Compound & Symmetry & System & Method & Remark & Result & observed \\
\hline
Si3As4 & P31c & -3.6% biaxial strain in the (0001) plane & r2SCAN meta-GGA & - & lowest optical phonon at the zone centre (negative if imaginary) 53.49 cm⁻¹ & - \\
tetragonal perovskite lead titanium oxide & - & - & DFT (PBE) & - & lowest optical phonon at the zone centre (negative if imaginary) 94.91 cm⁻¹; mean electronic relative permittivity 6.149; long-wavelength refractive index (mean over directions) 2.480; birefringence (extraordinary less ordinary index) -0.065 & electronic permittivity 7 (300 K), refractive index 2.6977 (at 589 nm) \\
Ge3SSeTe & P3m1 & - & PET-OMat-S (machine-learned potential) & - & lowest optical phonon at the zone centre (negative if imaginary) 46.46 cm⁻¹ & - \\
SrS2 & I4/mcm & - & DFT (PBEsol) & - & lowest optical phonon at the zone centre (negative if imaginary) 51.11 cm⁻¹; mean electronic relative permittivity 5.776; long-wavelength refractive index (mean over directions) 2.403 & - \\
Ca2ScTaO6 (calcium scandium tantalum oxide) & P4/mmm & - & MACE-MPA-0 (machine-learned potential) & - & lowest optical phonon at the zone centre (negative if imaginary) -133.9 cm⁻¹ & - \\
cubic strontium titanium oxide & Pm-3m & +0.8% biaxial strain in the (001) plane & DFT (PBE) & - & lowest optical phonon at the zone centre (negative if imaginary) -173.4 cm⁻¹; mean electronic relative permittivity 6.361 & unstrained SrTiO3 (cubic perovskite, Pm-3m): electronic permittivity 5.1 (single crystal, ellipsometry) \\
Ag2S (silver(I) sulfide) & Cmcm & -1.5% biaxial strain in the (001) plane & MACE-MPA-0 (machine-learned potential) & doubtful: it relaxed to a cell whose proportions differ from the given one's by over 8% & lowest optical phonon at the zone centre (negative if imaginary) 43.37 cm⁻¹ & - \\
Ge3Si5 & Cm & -1.5% uniaxial strain along [100] & GFN1-xTB (tight binding) & - & lowest optical phonon at the zone centre (negative if imaginary) 66.60 cm⁻¹ & - \\
W2MoSi6 (tungsten molybdenum silicide) & C222 & - & PET-OMAD-S (machine-learned potential) & - & lowest optical phonon at the zone centre (negative if imaginary) 145.3 cm⁻¹ & - \\
HfTa3C4 (hafnium tantalum carbide) & Pm-3m & - & MACE-MPA-0 (machine-learned potential) & - & lowest optical phonon at the zone centre (negative if imaginary) 131.8 cm⁻¹ & - \\
ordered Mg0.5Zn0.5Se & P4/mmm & - & PET-OMAD-S (machine-learned potential) & - & lowest optical phonon at the zone centre (negative if imaginary) 24.00 cm⁻¹ & - \\
In5GaP6 (indium gallium phosphide) & Pm & - & PET-OMat-S+D3(BJ) (machine-learned potential) & - & lowest optical phonon at the zone centre (negative if imaginary) 44.82 cm⁻¹ & - \\
ordered Al0.5In0.5N & R-3m & - & DFT (PBE) & - & lowest optical phonon at the zone centre (negative if imaginary) 176.4 cm⁻¹ & - \\
MoAl2B2 (molybdenum aluminum boride) & Imm2 & - & MACE-MPA-0 (machine-learned potential) & - & lowest optical phonon at the zone centre (negative if imaginary) 65.14 cm⁻¹ & - \\
Ge3N2 & R-3m & - & PET-MAD-S 1.6 (machine-learned potential) & - & lowest optical phonon at the zone centre (negative if imaginary) -176.7 cm⁻¹ & - \\
cubic YSn3 & - & -3.6% uniaxial strain along [111], other dimensions held & optB88-vdW & - & lowest optical phonon at the zone centre (negative if imaginary) 70.68 cm⁻¹ & - \\
zinc-blende cadmium telluride & F-43m & +1.6% uniaxial strain along [001] & MACE-MPA-0 (machine-learned potential) & - & lowest optical phonon at the zone centre (negative if imaginary) 122.1 cm⁻¹ & - \\
W2S3Se & P-3m1 & - & SevenNet-0+D3(BJ) (machine-learned potential) & - & lowest optical phonon at the zone centre (negative if imaginary) 15.62 cm⁻¹ & - \\
AgCoAl & I4mm & +4.5% biaxial strain in the (001) plane & DFT (PBE) & - & lowest optical phonon at the zone centre (negative if imaginary) 128.4 cm⁻¹ & - \\
Sc3InAlN5 (scandium indium aluminum nitride) & Imm2 & - & PET-OMat-S (machine-learned potential) & - & lowest optical phonon at the zone centre (negative if imaginary) -138.2 cm⁻¹ & - \\
HfNbN2 (hafnium niobium nitride) & P-6m2 & - & DFT (PBE) & - & lowest optical phonon at the zone centre (negative if imaginary) 130.7 cm⁻¹ & - \\
wurtzite AlN & P63mc & +1.2% biaxial strain in the (0001) plane & r2SCAN meta-GGA & - & lowest optical phonon at the zone centre (negative if imaginary) 253.4 cm⁻¹; mean electronic relative permittivity 4.229 & unstrained AlN (P63mc): electronic permittivity 4.6 \\
SbVBr8 & P2 & - & PBE+D3(BJ) & - & lowest optical phonon at the zone centre (negative if imaginary) -38.09 cm⁻¹ & - \\
omega-titanium & - & - & r2SCAN meta-GGA & - & lowest optical phonon at the zone centre (negative if imaginary) 153.4 cm⁻¹ & - \\
Cd3CS & Pmmm & - & SevenNet-l3i5 (machine-learned potential) & - & lowest optical phonon at the zone centre (negative if imaginary) -57.73 cm⁻¹ & - \\
GeLaYO4 & I4mm & - & SevenNet-0 (machine-learned potential) & - & lowest optical phonon at the zone centre (negative if imaginary) 40.01 cm⁻¹ & - \\
intermetallic HfAg & P4/nmm & - & r2SCAN meta-GGA & - & lowest optical phonon at the zone centre (negative if imaginary) 118.1 cm⁻¹ & - \\
vacancy-ordered double perovskite cesium hexaiodostannate(IV) & - & +1% biaxial strain in the (110) plane, other dimensions held & PBE+D3 & - & lowest optical phonon at the zone centre (negative if imaginary) 12.30 cm⁻¹ & - \\
GaS & - & sheet & r2SCAN meta-GGA & - & lowest optical phonon at the zone centre (negative if imaginary) 72.67 cm⁻¹ & - \\
ThNi2Si2 (thorium nickel silicide) & I4/mmm & - & PET-OMat-S (machine-learned potential) & - & lowest optical phonon at the zone centre (negative if imaginary) 101.8 cm⁻¹ & - \\
MoSeTe & R3m & -2.4% biaxial strain in the (0001) plane & DFT-LDA & - & lowest optical phonon at the zone centre (negative if imaginary) 141.3 cm⁻¹ & - \\
Hg2SSe & R3m & - & DFT-LDA & - & lowest optical phonon at the zone centre (negative if imaginary) 13.45 cm⁻¹ & - \\